Compound; Symmetry; Functional; Bulk modulus [GPa]; experiment
Hf2AlN MAX phase; No. 194; GGA-PBEsol; 165; -
FePd7; No. 139; r2SCAN meta-GGA; 185; -
BaGaGe2As3; No. 62; r2SCAN+rVV10; 43; -
CrSBr; F-43m; r2SCAN meta-GGA; 36; CrSBr (Pmmn): bulk modulus 17.15 GPa (powder)
Hf2Pd3Cu; No. 99; r2SCAN meta-GGA; 168; -
RbGa7; No. 166; r2SCAN meta-GGA; 46; -
HoRh2Ge2; No. 139; r2SCAN meta-GGA; 149; -
MnCoGa; No. 164; r2SCAN meta-GGA; 128; -
Sc4SeS3; Cmmm; r2SCAN meta-GGA; 100; -
W3Mn20C6; No. 166; r2SCAN meta-GGA; 144; -
CaLaGa3OS6; No. 4; r2SCAN+rVV10; 65; -
Cs2Sb3Te6; No. 12; r2SCAN+rVV10; 24; -
Y3CBi; No. 63; r2SCAN meta-GGA; 74; -
CdSbAs; No. 160; r2SCAN+rVV10; 48; -
Mn3Co20B6; Fm-3m; r2SCAN meta-GGA; 201; -
Sc2Co2Ni15; No. 166; r2SCAN meta-GGA; 186; -